1. alpha-AlCaF₅ (C2/c, no. 15): G0W0 with the Bethe-Salpeter equation (from r²SCAN) computed optical gap E_opt from G_0W_0 plus the Bethe-Salpeter equation 10.81 eV, G0W0-BSE energy of the first direct exciton 10.81 eV, computed exciton binding energy included in the optical gap 1.67 eV
2. MnBa₂S₃ (Pnma, no. 62), temperature: 300, mass of: S, mass: 127.6: Boltzmann equation in r²SCAN+rVV10, with S's mass set to 127.6 (remark: without scattering by spins) average lattice thermal conductivity at 300 K (BTE, r2SCAN) with the atomic mass of one element changed 1.99 W/m-K, phonon thermal conductivity κph in the highest-κ direction at 300 K, from the Boltzmann equation with r2SCAN and a modified mass for one element 2.89 W/m-K, r2SCAN BTE phonon thermal conductivity κph in the direction of poorest heat conduction at 300 K, with one element assigned a different mass 1.46 W/m-K, κ_lat anisotropy ratio (max/min) at 300 K from the r2SCAN phonon BTE with mass substitution on a single element 1.98, direction-averaged κL at 300 K without isotope scattering (r2SCAN phonon BTE, modified atomic mass for one element) 2.01 W/m-K, κL along a at 300 K (BTE, r2SCAN, one element's mass modified) 1.62 W/m-K
3. Sn₄LiTe₇ (P3̄m1, no. 164): r²SCAN+rVV10, from the optical spectrum free-carrier plasma frequency ωp 2.86 eV
4. Na3MoO3F3 (R3): Meep, on r²SCAN with the gap of HSE06 flat-lens zone efficiency at λ = 532 nm 13.4 %
5. Ta9VO25 (I-4): r²SCAN bulk modulus B0 186 GPa
6. chalcopyrite MgGeP₂: AMSET without the carriers' screening of phonons (r²SCAN's bands fitted to HSE06's, with spin-orbit coupling) relative contribution of polar optical phonons to electron scattering in the pure crystal at 900 K 93 %, n-type power factor anisotropy at 900 K (AMSET, best-axis peak over worst-axis value at the same doping) 1.2, peak n-type thermoelectric power factor S²σ at 900 K along the most favorable axis, from AMSET 40.7 μW/(cm K²), electrical conductivity σ calculated with AMSET for 10¹⁹ cm⁻³ electron doping at 900 K 56 S/cm, AMSET-calculated mobility at 900 K for an electron concentration of 10¹⁹ cm⁻³ 35 cm² V⁻¹ s⁻¹
7. Mg3MnTe4 (P-4m2): r²SCAN shear modulus 13 GPa, modulus of elasticity in tension 36 GPa
8. o'-P₂O₅: r²SCAN clamped-ion permittivity ε∞ computed with the r2SCAN functional 2.63
9. AlZnPS (011̄8) surface (R3m, no. 160): r²SCAN+rVV10 γ_surf 0.96 J m⁻²
10. FeMgGe₂O₆ (C2/c, no. 15): r²SCAN+U largest atom-resolved magnetic moment 3.46 Bohr magnetons, volume magnetization μ0M 0.00 T, energy advantage of parallel spin alignment over the best alternative arrangement -2 meV per magnetic atom
11. rynersonite (Ta₂CaO₆): r²SCANh, of the electrons alone, at long wavelengths n_max − n_min 0.161, index of refraction (n) 2.081
12. Zr4Zn2O (C2/m): r²SCAN, for the best-conducting or the mean polarisation (remark: above a zero of ε1 at 1.13 eV that is too damped to count) lowest plasmon energy for the most conductive or the average polarisation 15.75 eV
13. chalcopyrite GaCuSe₂: r²SCAN+rVV10 shear modulus 32 GPa, modulus of elasticity in tension 84 GPa
14. AlInCu₂O₄ (P3̄m1, no. 164): r²SCAN computed VBM–CBM gap 1.04 eV
15. SnRbCsS₃ (C2/m, no. 12): r²SCAN clamped-ion permittivity ε∞ computed with the r2SCAN functional 3.56
16. GaPd₂ (Pnma, no. 62): r²SCAN formation energy -0.65 eV atom⁻¹ [observed: formation enthalpy = -193.2 kJ/mol, or -0.6675 eV/atom (powder, direct synthesis calorimetry)]
17. Rh2SnSi (Pmmn): r²SCAN net magnetization 0.00 Bohr magnetons per atom
18. NiTeO₃ (Pnma, no. 62), temperature: 600: r²SCAN+U (remark: without scattering by spins) largest principal value of the r2SCAN+U BTE lattice thermal conductivity tensor at 600 K 2.70 W/m-K, r2SCAN+U BTE mean phonon thermal conductivity at 600 K neglecting phonon-isotope scattering 2.45 W/m-K, κph,a (600 K, r2SCAN+U BTE) 2.30 W/m-K, r2SCAN+U phonon thermal conductivity in the b direction at 600 K from the Boltzmann transport equation 2.70 W/m-K, c-axis lattice thermal conductivity at 600 K from the Boltzmann transport equation with r2SCAN+U 2.31 W/m-K
19. Mg₂GeSiN₄ (Pc, no. 7): HSE computed direct gap Eg^dir 5.07 eV
20. AlLa₃Br₃ (Pm3̄m, no. 221): r²SCAN bulk modulus B0 43 GPa
21. Bi₈Pd₃Co (P2/m, no. 10): r²SCAN+rVV10 net magnetization 0.00 Bohr magnetons per atom
22. BaGa2GeS6 (P1): r²SCAN with independent particles and HSE06's gap, at 589 nm Δn at 589 nm (for hν < direct Eg) 0.059, index of refraction at λ = 589 nm (if hν is below the direct bandgap) 2.40
23. sulvanite-type NbCu₃Se₄: r²SCAN, quasi-harmonic to first order average linear CTE at 300 K (r2SCAN) 13.8 ppm/K, mean αL (r²SCAN, 300–1000 K) 14.3 ppm/K, r2SCAN Grüneisen parameter γ at 300 K 0.91, constant-volume thermal pressure coefficient at 300 K from the r2SCAN functional 1.56 MPa/K
24. Au₂O₃ (Fdd2, no. 43), no spin: r²SCAN0 computed VBM–CBM gap 3.62 eV
25. MnSr₂SbO₆ (I4/m, no. 87): r²SCAN volumetric mass density 5.97 g/cm^3, energy relative to competing phases -7 meV/atom, crystal binding energy relative to isolated atoms 5.10 eV atom⁻¹
26. YBe2B4O8(BO3) (Pna21): r²SCAN volumetric mass density 3.03 g/cm^3, energy relative to competing phases -5 meV/atom, crystal binding energy relative to isolated atoms 6.78 eV atom⁻¹
27. ZrNbC2 (R-3m): GGA-PBEsol logarithmic average phonon frequency ω_log 36.0 meV, defect-free London length λL 44 nm, clean-limit coherence length 162 nm, Fermi-surface variation of the superconducting energy gap Δ 29 %, twice the first moment of the Eliashberg function α²F(ω) 1238 meV²
28. GaCuTeS (I2₁2₁2₁, no. 24): HSE computed VBM–CBM gap 1.36 eV
29. PtCa₂N₂ (110) surface (I4/mmm, no. 139): r²SCAN γ_surf 0.70 J m⁻²
30. Tb2Ti2O5S2 (I4/mmm): HSE (remark: 4f levels left out) computed direct gap Eg^dir 1.88 eV
31. TlMgSbO₄·6H₂O (Pmn2₁, no. 31): an optimally tuned hybrid with spin-orbit coupling computed VBM–CBM gap 6.44 eV
32. PrPd4Sb2 (P42/mnm): Meep, on r²SCAN wire grid polarizer contrast ratio at 365 nm 21.0 dB, WGP transmittance at 365 nm 64 %